Calculated properties

trigonal SiC in P3m1, +1.5% biaxial strain parallel to (10-10) by PBE+D3(BJ) -> effective mass of electrons 0.36 m₀; vs experiment: unstrained SiC (α, wurtzite, P63mc): electron mass = 0.6 m_e
Sc2Ge2Te5 in P-3m1, +0.5% uniaxial strain along [1-100] by rev-vdW-DF2 -> cell length a 4.184 angstrom, c lattice constant 17.04 angstrom, density 5.631 g/cm3, average nearest-neighbor distance 2.917 angstrom, distance from tellurium to the closest atom in its first coordination shell 2.844 angstrom, longest Te bond length in the first coordination shell 3.073 angstrom
SnGeBi4Se8, ultrathin sheet, under an in-plane biaxial strain of +2.4% by r²SCAN -> strain-induced change in total energy 6.832 meV/atom, mean in-plane 2D stress (positive = tensile) 2.244 N/m
monoclinic TiZrVSi6 (titanium zirconium vanadium silicide) in P2 by PBEsol -> density of states N(E) averaged over approximately EF ± 0.2 eV 0.348 states/eV per atom
fcc Co by PBEsol -> density of states N(E) averaged over approximately EF ± 0.2 eV 1.185 states/eV per atom, ⟨vF⟩ 3.693 10⁵ m/s, electron spin polarization in an energy window around EF -73.37 %, max. atomic spin moment ms 1.688 μB; vs experiment: Co (cubic close-packed (fcc), nanocrystalline, Fm-3m): ordered moment = 1.8 μB (film, 21.6 nm, for Co, 300 K, SQUID magnetometry)
tetragonal HfSnN2F2 in P-4m2 by revPBE -> direction-averaged hole mass mh (harmonic mean) 1.783 m₀
rhombohedral Hf2CN in R-3m by revPBE -> calculated energy band gap 0.00 eV
Ta3WC4 in P-1, C2/m order with 42% unlike pairs by LDA+SOC -> density of states N(E) averaged over approximately EF ± 0.4 eV 0.334 states/eV per atom
fcc Ni by r²SCAN -> net magnetization 0.68 μB per atom; vs experiment: saturation moment per atom = 0.6 μB (fcc)
baddeleyite-type TiO2 in P21/c by LDA (remark: doubtful) -> direction-averaged hole mass mh (harmonic mean) 1.278 m₀; vs experiment: TiO2 (anatase, I41/amd): hole mass = 0.8 m_e
marcasite-type OsP2 by PBE -> formation energy -0.54 eV/atom; vs experiment: formation enthalpy = -31.5 kcal/mol (298 K)
cubic NaBiHf2O6 (sodium bismuth hafnium oxide) in Fm-3m by r²SCAN+rVV10 -> atomic volume 13.4 A^3/atom